Calculations on ordered Na₀.₂₅Li₁.₇₅O (#8) with SevenNet-0 (machine-learned potential) yield a formation energy per atom of -1.72 eV/atom.
Calculations on GaAlAsSb (#25) with DFT-LDA yield a formation energy per atom of -0.26 eV/atom.
Calculations on CoIrNi₂Ge₄ (#6) with GGA-PBE (remark: doubtful: it includes the strain energy of another functional's geometry) yield a formation energy per atom of -0.27 eV/atom.
Calculations on TiV₄Zn₃ (#72) with GGA-PBE yield a formation energy per atom of 0.13 eV/atom.
Experimentally, ZnS (F-43m) has a formation enthalpy of -206.1 kJ/mol. Calculations on ZnS (zinc sulphide) (#186) (P63mc starting geometry (form 1)) with GGA-PBEsol yield a formation energy per atom of -0.81 eV/atom.
Calculations on Zr₃Si₃N₈ (#44) with GGA-PBE yield a formation energy per atom of -0.96 eV/atom.
Calculations on CrRu3Si4 (R3) with PET-OMat-S (machine-learned potential) yield a formation energy per atom of -0.52 eV/atom.
Calculations on InAlSb2 (R3m) with GGA-PBE yield a formation energy per atom of -0.13 eV/atom.
Calculations on Sb6TeSe5 (P3m1) with PBE+D3(BJ) yield a formation energy per atom of -0.21 eV/atom.
Calculations on NbAl₅ (#182) with r2SCAN meta-GGA yield a formation energy per atom of -0.23 eV/atom.
With r2SCAN meta-GGA, we obtain for K₂TaBiO₆ (#123) a formation energy per atom of -2.08 eV/atom.
With PET-OMAD-S (machine-learned potential), we obtain for Sn3N4 (P31c) a formation energy per atom of 0.20 eV/atom.
With SevenNet-l3i5 (machine-learned potential), we obtain for Zn₄TeSeS₂ (#8) a formation energy per atom of -0.65 eV/atom.
Calculations on Pb₃Si₂C₃ (#156) with GGA-PBE (remark: doubtful: it includes the strain energy of another functional's geometry) yield a formation energy per atom of 0.54 eV/atom.
Calculations on Hg₇S₅Se₂ (#119) with PBE+D3 yield a formation energy per atom of -0.31 eV/atom.
Calculations on Hf3Ge3N8 (P-6) with DFT-LDA (remark: doubtful: it includes the strain energy of another functional's geometry) yield a formation energy per atom of -0.98 eV/atom.
With GGA-PBEsol, we obtain for In₂AlN₂Sb (#6) a formation energy per atom of -0.10 eV/atom.
Calculations on GeHfCSn (R3m) with GGA-PBE yield a formation energy per atom of 0.44 eV/atom.
With PET-MAD-S 1.6 (machine-learned potential), we obtain for HfTeSe (#156) (remark: doubtful: it includes the strain energy of another functional's geometry) a formation energy per atom of -1.25 eV/atom.
With SevenNet-0 (machine-learned potential), we obtain for ScGa₂AlO₆ (#8) a formation energy per atom of -2.58 eV/atom.
Calculations on ordered ZnSe₀.₅Te₀.₅ (#31) with PBEsol+D3 yield a formation energy per atom of -0.36 eV/atom.
With PET-OMat-S (machine-learned potential), we obtain for Sc₂V₂PtCu (#123) a formation energy per atom of -0.13 eV/atom.
With r2SCAN meta-GGA, we obtain for YScIn2N4 (Pm) a formation energy per atom of -1.01 eV/atom.
Calculations on Hg₂Si₂S₃Te₃ (#12) with PET-OMAD-S (machine-learned potential) (remark: doubtful: it includes the strain energy of another functional's geometry) yield a formation energy per atom of -0.06 eV/atom.
With MACE-MPA-0 (machine-learned potential), we obtain for Ge₂V₂Te₅ (#164) (remark: doubtful: it includes the strain energy of another functional's geometry) a formation energy per atom of -0.12 eV/atom.
Calculations on Pd₃Au₂InSn₂ (#25) with r2SCAN meta-GGA (remark: doubtful: it includes the strain energy of another functional's geometry) yield a formation energy per atom of -0.26 eV/atom.
With GGA-PBEsol, we obtain for Hf₂ZrSnO₈ (#25) (remark: doubtful: it includes the strain energy of another functional's geometry) a formation energy per atom of -3.04 eV/atom.
In the lab, LiAlO2 (γ, P41212) shows a formation enthalpy of -1188.7 kJ/mol (298.15 K, solution calorimetry). With GGA-PBEsol, we obtain for LiAlO₂ (lithium aluminum oxide) (#156) a formation energy per atom of -2.54 eV/atom.
Calculations on LiBaGaF₆ (#162) with PBE+D3(BJ) (remark: doubtful: it includes the strain energy of another functional's geometry) yield a formation energy per atom of -2.88 eV/atom.
Calculations on Sc₂CoMoO₆ (#12) with optB88-vdW (remark: doubtful: it includes the strain energy of another functional's geometry) yield a formation energy per atom of -2.63 eV/atom.
Calculations on LiVBr₄ (#109) with GGA-PBE (remark: doubtful: it includes the strain energy of another functional's geometry) yield a formation energy per atom of -1.12 eV/atom.
With PW91, we obtain for Hg₂AsI (#160) a formation energy per atom of -0.31 eV/atom.